When ordered Mg₀.₅Hg₀.₅S (R3m) is calculated with DFT (LDA), the mean atomic volume is 23.3 Å³ per atom. We ran DFT-PBEsol on CsRbF2 (P4/mmm) and found that its formation energy per atom is -2.56 eV per atom. We ran PBE+U on CsRb₂MnF₇ (P4/mbm) and found that its unit-cell parameter a is 8.347 Å and its c-axis length is 6.033 Å. When ordered MgS₀.₈Te₀.₂ (R3m) is calculated with DFT-PBEsol, the calculated density is 2.567 g/cm³, the mean nearest-neighbour distance is 2.473 Å, the unit-cell parameter a is 4.095 Å, the c-axis length is 50.44 Å and the ⟨d_NN⟩ (Mg site, 4-fold coordination) is 2.518 Å. We ran hybrid DFT (HSE06) on ZnGeN₂ (P3m1) and found that its computed smallest valence-to-conduction band gap at the same k-point is 0.532 eV. Experiment gives ZnGeN2 (Pna21) a band gap of 3.2 eV. When BiSI (Pnma) (on the lattice of BiSBr) is calculated with r²SCAN+rVV10, the computed bandgap is 1.95 eV. When unstrained BiSI (Pnma) is measured, the optical gap is 1.64 eV (optical absorption). When CaFe₂Ga₆Al₃ (P6/mmm) is calculated with DFT-PBE, the magnetization M is 0.00 μ_B/atom. We ran DFT-PBE on FeCoPtNi (Pmmm) (+1.6% uniaxial strain along [001]) and found that its magnetization M is 1.38 μ_B/atom. In experiments on unstrained FeCoPtNi (alloy, Fm-3m), the saturation moment per atom is 1.452 μB (50 K, isothermal magnetization). We ran DFT-PBE on MgCu₂ (Fd-3m) and found that its density of electronic states g(E) within roughly 0.2 eV on either side of the Fermi level is 0.416 states/eV per atom. We ran HSE06@PBE on Sr₂HfZrO₆ (I4/m) and found that its computed bandgap is 5.65 eV. When CoNiTe2 (R-3m) is calculated with PET-OMat-S (machine-learned potential), the elastic tensor component C44 is 44.58 GPa, the Poisson's ratio (Hill) is 0.399, the polycrystalline P-wave velocity is 3.639 km s⁻¹, the transverse wave speed c_T in a polycrystalline solid is 1.493 km s⁻¹ and the Debye temperature Θ_D from the average sound velocity is 190.3 K. We ran Tersoff (force field) on Si5C (I-4m2) (+2% uniaxial strain along [001]) (remark: doubtful: it relaxed to a cell whose proportions differ from the given one's by over 8%) and found that its total energy per atom referenced to zero strain is 2.318 meV atom⁻¹ and its uniaxial stress (tension positive) is 2.341 GPa. We ran DFT-PBEsol on GeSi₅ (Pm) (+3.6% shear strain between [010] and [001]) and found that its mean nearest-neighbour distance is 2.353 Å, its minimum first-shell distance around Ge is 2.376 Å and its longest Ge bond length in the first coordination shell is 2.398 Å. We ran DFT-PBEsol on TaVCN (R3m) and found that its mean atomic volume is 9.8 Å³ per atom. When BaGa₂Al₂ (Imm2) is calculated with PBEsol+D3(BJ), the density of electronic states g(E) within roughly 0.2 eV on either side of the Fermi level is 0.252 states/eV per atom. We ran GFN1-xTB (tight binding) on 3R-MoSe2 (R3m) (+1% biaxial strain in the (0001) plane, other dimensions held) (remark: doubtful: it relaxed to a cell whose proportions differ from the given one's by over 8%) and found that its computed bandgap is 0.89 eV. Experimentally, MoSe2 (3-layer polytype, R3m) has an optical gap of 1.51 eV (nanostructure, 2 layers, photoluminescence).